Simulation summary

Q: What does r²SCAN give for Ba₂CaWO₆ (C2/m, no. 12) (uniaxial strain ∥ [001]: +1%) (remark: without LO-TO splitting)?
A: The ω_max(Γ) is 825 1/cm.
In the lab, unstrained Ba2CaWO6 (I4/m) shows a highest zone-centre phonon of 834 cm⁻¹ (powder, Raman).

Q: What does DFT-LDA give for CdZnAl₃InO₈ (Cm, no. 8)?
A: The volume per atom is 10.6 Å^3/atom.

Task: estimate the OFR2 result for Pt₇Ga (Fm3̄m, no. 225) (remark: doubtful: it includes the strain energy of another functional's geometry).
Answer: formation energy -0.21 eV atom⁻¹

Q: What does GGA-PBEsol give for MgS (R3m, no. 160) (remark: without LO-TO splitting)?
A: The ω_max(Γ) is 369 1/cm.
Measurements on MgS (Fm-3m) find a highest zone-centre phonon of 240 cm⁻¹ (infrared spectroscopy).